First-principles data

| Compound | Space group | Case | experimental value | Theory | Remark | Result |
|---|---|---|---|---|---|---|
| ordered In0.5Al0.5P | P3m1 | P3m1 order with 17% unlike pairs | - | PBEsol | - | lattice parameter along the a axis 4.009 Å; lattice parameter c 19.68 Å; mass density 3.705 g/cc; ⟨dNN⟩ 2.427 Å |
| Sn2CSi | P3m1 | - | - | PBE | - | lattice parameter along the a axis 3.912 Å; lattice parameter c 6.600 Å; mass density 5.270 g/cc; ⟨dNN⟩ 2.328 Å; distance from silicon to the closest atom in its first coordination shell 2.516 Å; longest Si–X distance (X = first-shell neighbor) 2.630 Å |
| Cd5HgZn2Se8 | P3m1 | - | - | PBE | - | lattice parameter along the a axis 4.302 Å; lattice parameter c 28.33 Å; mass density 5.576 g/cc; ⟨dNN⟩ 2.618 Å; distance from cadmium to the closest atom in its first coordination shell 2.662 Å; longest Cd–X distance (X = first-shell neighbor) 2.687 Å |
| NbFeSb | F-43m | - | a = 5.95 Å (half-Heusler) | PBEsol | - | lattice parameter along the a axis 5.889 Å; mass density 8.799 g/cc; ⟨dNN⟩ 2.550 Å |
| Hf3TiN2 | Amm2 | - | - | PBEsol | - | lattice parameter along the a axis 3.175 Å; lattice parameter b 7.498 Å; lattice parameter c 7.221 Å; mass density 11.81 g/cc; ⟨dNN⟩ 2.149 Å; distance from nitrogen to the closest atom in its first coordination shell 2.092 Å |
| Ga3AlB2N6 | Amm2 | - | - | rev-vdW-DF2 | - | lattice parameter along the a axis 6.828 Å; lattice parameter b 2.990 Å; lattice parameter c 15.72 Å; mass density 3.537 g/cc; ⟨dNN⟩ 1.670 Å |
| Pb4SSeTe2 | Pmm2 | +1.6% biaxial strain in the (010) plane | - | r2SCAN | - | lattice parameter along the a axis 4.510 Å; lattice parameter b 6.346 Å; lattice parameter c 9.059 Å; mass density 7.654 g/cc; ⟨dNN⟩ 3.069 Å; distance from selenium to the closest atom in its first coordination shell 3.022 Å |
| ZrVTa2Ti2C6 | P3m1 | -3% biaxial strain in the (0001) plane | - | PBEsol | - | lattice parameter along the a axis 3.014 Å; lattice parameter c 15.43 Å; mass density 9.195 g/cc; ⟨dNN⟩ 2.142 Å; distance from titanium to the closest atom in its first coordination shell 2.116 Å; longest Ti–X distance (X = first-shell neighbor) 2.162 Å |
| Zn8S5Se3 | P3m1 | - | - | r2SCAN | - | lattice parameter along the a axis 3.879 Å; lattice parameter c 25.43 Å; mass density 4.612 g/cc; ⟨dNN⟩ 2.357 Å; distance from selenium to the closest atom in its first coordination shell 2.413 Å; longest Se–X distance (X = first-shell neighbor) 2.458 Å |
| BaSrHfZrO6 | P2/m | at 4 GPa | - | r2SCAN | - | lattice parameter along the a axis 5.807 Å; lattice parameter b 4.152 Å; lattice parameter c 5.810 Å; mass density 7.002 g/cc; ⟨dNN⟩ 2.200 Å; distance from oxygen to the closest atom in its first coordination shell 2.057 Å |
| AuIn | P-3m1 | - | - | r2SCAN | - | lattice parameter along the a axis 3.746 Å; lattice parameter c 7.757 Å; mass density 10.99 g/cc; ⟨dNN⟩ 2.779 Å |
| M'-YTaO4 | P2/c | at 10 GPa | YTaO4 (M' monoclinic, P2/c): density 7.55 g/cm³ (lightly doped phosphor); YTaO4 (P2/c): a = 5.11, c = 5.292 Å (XRD, on the paper's own axes) | PBE | - | lattice parameter along the a axis 5.075 Å; lattice parameter b 5.345 Å; lattice parameter c 5.257 Å; mass density 7.823 g/cc; ⟨dNN⟩ 1.972 Å; distance from tantalum to the closest atom in its first coordination shell 1.873 Å |
| GeSi2N4 | Pm | +1% uniaxial strain along [010] | - | PBE | - | lattice parameter along the a axis 7.769 Å; lattice parameter b 3.014 Å; lattice parameter c 7.801 Å; mass density 3.867 g/cc; ⟨dNN⟩ 1.759 Å; distance from germanium to the closest atom in its first coordination shell 1.826 Å |
| CuNiSe2 | P3m1 | -2% biaxial strain in the (0001) plane | - | r2SCAN | - | lattice parameter along the a axis 3.730 Å; lattice parameter c 17.82 Å; mass density 6.498 g/cc; ⟨dNN⟩ 2.319 Å; distance from nickel to the closest atom in its first coordination shell 2.293 Å; longest Ni–X distance (X = first-shell neighbor) 2.585 Å |
| HfZr2GeO8 | P-4m2 | at 4 GPa | - | PBEsol | - | lattice parameter along the a axis 3.494 Å; lattice parameter c 10.39 Å; mass density 7.348 g/cc; ⟨dNN⟩ 2.003 Å; distance from germanium to the closest atom in its first coordination shell 1.959 Å; longest Ge–X distance (X = first-shell neighbor) 1.959 Å |
| Y2AsPO8 | I-4m2 | - | - | PBEsol | - | lattice parameter along the a axis 6.984 Å; lattice parameter c 6.150 Å; mass density 4.558 g/cc; ⟨dNN⟩ 1.739 Å |
| ZrWO5 | I4mm | - | - | PBE | - | lattice parameter along the a axis 5.343 Å; lattice parameter c 9.766 Å; mass density 4.229 g/cc; ⟨dNN⟩ 1.884 Å |
| Te-I | - | -1.6% uniaxial strain along [1-100] | unstrained Te (A8, hexagonal, P3121): a = 4.457, c = 5.927 Å (298 K); unstrained Te (hexagonal (trigonal symmetry), P3121): density 6.24 g/cm³ (298 K) | PBEsol | - | lattice parameter along the a axis 4.267 Å; lattice parameter c 5.988 Å; mass density 6.665 g/cc; ⟨dNN⟩ 2.912 Å; distance from tellurium to the closest atom in its first coordination shell 2.912 Å; longest Te–X distance (X = first-shell neighbor) 2.917 Å |
| Li2Ag4O3 | P-3m1 | at 2 GPa | - | PBEsol | - | lattice parameter along the a axis 3.047 Å; lattice parameter c 13.62 Å; mass density 7.482 g/cc; ⟨dNN⟩ 2.149 Å; distance from lithium to the closest atom in its first coordination shell 1.895 Å; longest Li–X distance (X = first-shell neighbor) 1.895 Å |
| ordered Ga1.5Al0.5O3 | R3 | -1.2% uniaxial strain along [1-100] | - | PBEsol | - | lattice parameter along the a axis 4.909 Å; lattice parameter c 13.38 Å; mass density 5.877 g/cc; ⟨dNN⟩ 1.900 Å; distance from gallium to the closest atom in its first coordination shell 1.912 Å; longest Ga–X distance (X = first-shell neighbor) 2.109 Å |
| layered Li2MnO3 | - | - | a = 4.926, b = 8.512, c = 5.022 Å (monoclinic layered, powder XRD, on the paper's own axes), density 3.9 g/cm³ (monoclinic) | PBEsol | not the ground state | lattice parameter along the a axis 4.894 Å; lattice parameter b 8.465 Å; lattice parameter c 4.979 Å; mass density 3.988 g/cc; ⟨dNN⟩ 1.935 Å; conventional-cell β 109.4 ° |
| Ge9Si | R3m | -2.4% biaxial strain in the (0001) plane | - | PBEsol | - | lattice parameter along the a axis 3.899 Å; lattice parameter c 49.31 Å; mass density 5.231 g/cc; ⟨dNN⟩ 2.404 Å; distance from silicon to the closest atom in its first coordination shell 2.389 Å; longest Si–X distance (X = first-shell neighbor) 2.395 Å |
| Ir3AgCu4Al8 | Cm | +1% biaxial strain in the (100) plane | - | PBE | - | lattice parameter along the a axis 17.25 Å; lattice parameter b 4.259 Å; lattice parameter c 7.351 Å; mass density 7.800 g/cc; ⟨dNN⟩ 2.511 Å; distance from aluminum to the closest atom in its first coordination shell 2.452 Å |
| RuAl2B6 | R-3m | R-3m order with 67% unlike pairs | - | PBE | - | lattice parameter along the a axis 5.212 Å; lattice parameter c 9.880 Å; mass density 4.713 g/cc; ⟨dNN⟩ 1.954 Å |